DFT results

formula & symmetry & system & theory & remark & result & observed \\
\hline
NbRuO4 & Cmmm, #65 & - & DFT-PBEsol & - & formation energy -1.9 eV per atom & - \\
ordered MgSn0.25Ge0.25Si0.5N2 & P1, #1 & - & DFT-PBEsol & - & theoretical band gap 2.7 eV & - \\
CsNbF6 & R-3 & - & DFT-PBE & - & volume 20 Å³ per atom & volume = 18.22 Å³/atom (diffraction) \\
PbBi & P-6m2 & - & TPSS & - & volume 31 Å³ per atom & - \\
Al4Cu2CoIr & Cmm2, #35 & under uniaxial strain of +0.75% in the [010] direction & DFT-PBE & - & lattice constant a 5.061 Å; lattice constant b 8.095 Å; lattice constant c 5.146 Å; density 7.659 g/cm³; mean distance to the nearest neighbour 2.534 Å; shortest distance from Co to its first shell of neighbours 2.538 Å & - \\
PtTaSe4 & P2/m, #10 & under 3 GPa & PBE+D3(BJ) & - & longest distance from Ta to its first shell of neighbours 2.593 Å; change in volume -5.941 % & - \\
ordered Ba0.5Sr0.5MnO3 & P-6m2, #187 & spin-unpolarized & DFT-r2SCAN & - & volume 13 Å³ per atom & - \\
Hf2LaKO6 & P4/mmm, #123 & - & DFT-PBE & - & lattice constant a 4.127 Å; lattice constant c 8.331 Å; density 7.382 g/cm³; mean distance to the nearest neighbour 2.230 Å & - \\
ordered W0.5Mo0.5STe & Pm, #6 & under uniaxial strain of -1.6% in the [010] direction & PBE+D3(BJ) & - & lattice constant a 6.033 Å; lattice constant b 3.224 Å; lattice constant c 13.13 Å; density 7.798 g/cm³; mean distance to the nearest neighbour 2.517 Å; shortest distance from W to its first shell of neighbours 2.389 Å & - \\
body-centered cubic aluminum & - & - & EAM (force field) & - & energy relative to the hcp structure 32.54 meV/atom & - \\
CoNd2O4 & I4/mmm, #139 & - & CHGNet 0.3.0 (machine-learned potential) & - & volume 13 Å³ per atom & - \\
MoS2 & - & sheet & DFT-PBE & - & work function 5.8 eV & - \\
cubic potassium bismuthide & Fm-3m, #225 & under uniaxial strain of +1% in the [110] direction & GLLB-SC & - & theoretical band gap 1.8 eV & - \\
ordered Si0.5Ge0.125Sn0.375 & Cm, #8 & ε_biax = -4.5% in the (001) plane, all other strains zero & DFT-r2SCAN & - & mean distance to the nearest neighbour 2.417 Å; shortest distance from Sn to its first shell of neighbours 2.495 Å; longest distance from Sn to its first shell of neighbours 2.661 Å & - \\
ordered Ge0.9Sn0.1 & Imm2, #44 & - & DFT-PBE & - & formation energy 0.0 eV per atom & - \\
ordered Zn0.5Cd0.5S0.5Se0.5 & Pm, #6 & under uniaxial strain of +2% in the [010] direction & DFT-PBE & - & theoretical smallest direct gap 0.862 eV & Zn0.5Cd0.5S0.5Se0.5 (wurtzite, P63mc): band gap = 2.43 eV (film, 300 K, optical transmission) \\
MgCuS2 & P-6m2, #187 & - & PBE+D3(BJ) & - & lattice constant a 3.939 Å; lattice constant c 17.25 Å; density 3.267 g/cm³; mean distance to the nearest neighbour 2.328 Å & - \\
ordered BaHf0.5Zr0.5N2 & P4mm, #99 & - & DFT-PBEsol & doubtful & electron effective mass 0.27 electron masses & - \\
MnFeP2Te6 & - & sheet & DFT-r2SCAN & - & largest spin moment on one atom 4.191 μB & - \\
Fe3Mn & P-6m2, #187 & - & DFT-r2SCAN & doubtful & mean Fermi velocity 3.251 10⁵ m/s & - \\
Ru8La3B6 & Fmmm, #69 & +1.8% shear, axes [100] and [001] & DFT-r2SCAN & - & mean distance to the nearest neighbour 2.320 Å; shortest distance from La to its first shell of neighbours 3.056 Å; longest distance from La to its first shell of neighbours 3.734 Å & - \\
TiAl2PbO6 & I-42m, #121 & - & DFT-r2SCAN & - & density 6.666 g/cm³; mean distance to the nearest neighbour 1.970 Å; lattice constant a 5.241 Å; lattice constant c 7.346 Å; mean distance from the Ti site to its 4 nearest neighbours 1.995 Å & - \\
lithium peroxide (LiO) & P4_2/mmc, #131 & keeping the AgO lattice & DFT-r2SCAN & - & theoretical band gap 0.0 eV & unstrained LiO (P63/mmc): optical gap = 3.0 eV (powder, 295 K, UV/Vis diffuse reflectance) \\
HfZrSi2O8 & I-4m2 & - & DFT-PBEsol & - & formation energy -3.3 eV per atom & - \\
Al2PSb & R3m & -0.5% biaxial strain in the (0001) plane & MACE-MPA-0 (machine-learned potential) & - & volume 25 Å³ per atom & - \\
rock-salt ScN & Fm-3m & - & revPBE & doubtful: the gap is so narrow that the bands may be crossed or inverted & theoretical smallest direct gap 0.965 eV & smallest direct gap = 2.1 eV (rock-salt) \\
ordered Ga0.75Al0.25As & R3m, #160 & under uniaxial strain of +4.5% in the [1-100] direction, other dimensions fixed & GFN1-xTB (tight binding) & - & energy relative to the unstrained cell 13.87 meV/atom; uniaxial stress, positive in tension 4.051 GPa & - \\
Ag2Sc & I4/mmm, #139 & - & SevenNet-l3i5 (machine-learned potential) & - & volume 19 Å³ per atom & - \\
W4S3Se5 & P3m1 & +2.25% uniaxial strain along [0001], other dimensions held & GFN1-xTB (tight binding) & doubtful: it relaxed to a cell whose proportions differ from the given one's by over 8% & hole mass (harmonic mean over directions) 0.851 m_e; energy relative to the unstrained cell 2.018 meV/atom; uniaxial stress, positive in tension 1.482 GPa & - \\
ordered Sn0.2Ge0.1Si0.7 & R3m, #160 & under biaxial strain of +1.5% in the (0001) plane & rev-vdW-DF2 & - & density of states within about 0.2 eV of the Fermi level 0.037 states/eV per atom; energy relative to the unstrained cell 5.078 meV/atom; mean in-plane stress, positive in tension 2.256 GPa & - \\
Ga2InAs2Sb & P3m1, #156 & - & MACE-MPA-0 (machine-learned potential) & - & shear modulus (Hill average) 24.22 GPa; Young's modulus (Hill average) 62.71 GPa; elastic constant C11 88.56 GPa; elastic constant C12 33.99 GPa; elastic constant C13 28.47 GPa; elastic constant C33 98.65 GPa & - \\
ordered Ga0.5Al0.5 & R-3m, #166 & - & DFT-PBE & doubtful: it includes the strain energy of another functional's geometry & formation energy 0.0 eV per atom & - \\